As measured, BiI (C2/m) has an electron mass of 0.15 m_e (2.6e+18 carriers per cm³, in the basal plane, Shubnikov-de Haas cyclotron mass). We ran r²SCAN+D3(BJ) on beta-BiI (space group C2/m) (+1.2% biaxial strain in the (100) plane) and found that its effective mass of electrons is 0.20 m_e. When AlGaP2 (space group P3m1, No. 156) is calculated with PBE, the volume is 20.9 Å^3/atom. When a sheet of S2Se2TaW (biaxial strain ε_∥ = +0.5%) is calculated with PBE, the density of states within about 0.2 eV of the Fermi energy is 0.473 states/eV per atom. When Zr3Si3N8 (space group R3) (+1.6% uniaxial strain along [0001], other dimensions held) is calculated with PBE, the strain energy E_s is 3.271 meV atom⁻¹ and the uniaxial tensile stress (negative in compression) is 5.577 GPa. When FeMnNiPd (space group P4mm, No. 99) is calculated with SevenNet-0 (machine-learned potential) (remark: without LO-TO splitting), the highest Γ-point phonon frequency is 303 cm-1. We ran LDA on AsO6PbSb (space group P-31c, No. 163) (-2.4% equibiaxial strain in (0001)) and found that its volume is 13.0 Å^3/atom. When GaY3N4 (space group P-43m) is calculated with PBE (remark: without LO-TO splitting), the highest Γ-point phonon frequency is 563 cm-1. We ran LDA on BaMoO8P2 (space group C2/m, No. 12) (+2% equibiaxial strain in (001)) (remark: doubtful) and found that its density of states within about 0.4 eV of the Fermi energy is 0.247 states/eV per atom and its spin polarisation in the vicinity of the Fermi level is 89.22 %. We ran HSE06@PBE on Ba2LaO6Ta (space group R-3, No. 148) and found that its calculated direct band gap is 5.668 eV. We ran LAK on Nd2NiO4 (space group I4/mmm, No. 139) (-1% equibiaxial strain in (110)) and found that its magnetic moment per atom is 0.86 Bohr magnetons per atom. When Cr2KLaO6 (space group P4/mmm, No. 123) is calculated with r2SCAN (remark: doubtful), the spin polarisation in the vicinity of the Fermi level is 100 %. When IrSi2V (space group Pmc21, No. 26) is calculated with MACE-MPA-0 (machine-learned potential), the volume is 13.2 Å^3/atom.